We ran PBE on a sheet of arsenic triselenide (+0.8% uniaxial strain along the shortest lattice vector) and found that its EA is 3.35 eV.
We ran PBE on scandium tantalate (C2/c) and found that its theoretical Eg^dir is 3.881 eV.
When Sr2HfZrO6 (I4/m) (-0.8% biaxial strain in the (001) plane) is calculated with PBEsol, the energy relative to the unstrained structure is 1.838 meV/atom and the mean in-plane stress (negative in compression) is -2.485 GPa.
When titanium orthosilicate (F-43m) is calculated with AM05 (remark: doubtful), the orientationally averaged effective hole mass (harmonic average) is 1.628 m0.
We ran r2SCAN on the yttrium scandium indium nitride YScInN3 (C2/m) (16 GPa) and found that its orientationally averaged effective hole mass (harmonic average) is 0.564 m0.
When InB5N4P2 (P3m1) is calculated with PBE+D3(BJ), the electronic DOS in a window of about ±0.4 eV centered on the Fermi energy is 0.261 states/eV per atom.
When intermetallic Fe6CoPt (P4/mmm) (uniaxial strain ε = -3% along [110]) is calculated with r2SCAN, the electronic DOS in a window of about ±0.2 eV centered on the Fermi energy is 0.398 states/eV per atom, the spin polarisation of the electronic states near the Fermi level is -36.98 % and the maximum site-projected spin moment is 3.136 Bohr magnetons.
We ran SevenNet-l3i5+D3(BJ) (machine-learned potential) on Al2PAs (R3m) (+1.5% uniaxial strain along [11-20]) (remark: without LO-TO splitting) and found that its highest Γ-point phonon frequency is 419 cm^-1.
We ran MACE-MPA-0 (machine-learned potential) on tetratantalum hafnium pentacarbide (Immm) (uniaxial strain ε = +1% along [001]) and found that its volume is 11.4 Å3/atom.
We ran r²SCAN+D4 on SrBiO2I (Cmcm) (remark: without LO-TO splitting) and found that its highest Γ-point phonon frequency is 540 cm^-1.
We ran AM05 on MgZn4S3Se2 (R3m) (uniaxial strain ε = +1.2% along [1-100]) and found that its effective mass of electrons is 0.15 m0.
We ran r2SCAN on w-boron nitride (biaxially strained by +1% in the (0001) plane) and found that its volume is 6.0 Å3/atom. In the lab, unstrained BN (F-43m) shows a volume of 5.91 Å³/atom (diffraction).
When the scandium bismuth titanium oxide ScBi2TiO6 (R3) is calculated with PBE, the electronic DOS in a window of about ±0.2 eV centered on the Fermi energy is 0.236 states/eV per atom.
We ran r2SCAN on the hafnium tungsten titanium oxide Hf2WTiO8 (Pm) (biaxially strained by -2.4% in the (001) plane) and found that its net magnetic moment μ is 0.12 μB/atom.
We ran PBE on manganese (Im-3m) (remark: not the ground state) and found that its net magnetic moment μ is 0.87 μB/atom.
When the niobium rhenium sulfide NbReS4 (P-6m2) is calculated with LDA, the volume is 17.2 Å3/atom.